1. InGaScP3 (space group P6_3mc): HSE06 m_e* 0.49 m_e
2. marcasite-type FeSe2 (space group Pnnm): PET-OMAD-S (machine-learned potential) mean atomic volume 15.9 Å³ per atom; vs lab value: volume 16.51 Å³/atom (148 K, diffraction)
3. RbErTe2 (space group R-3m): MACE-MPA-0 (machine-learned potential) elastic modulus C44 15.04 GPa, Poisson's ratio (Voigt–Reuss–Hill average) 0.250, polycrystalline P-wave velocity 2.893 km/s, transverse sound velocity v_t of the polycrystalline aggregate 1.671 km/s, Debye temperature from elastic constants 165.0 K
4. YTa2Si2C (space group P4/mmm): SevenNet-l3i5 (machine-learned potential) (remark: without LO-TO splitting) maximum zone-center phonon frequency (no LO-TO splitting) 470 cm-1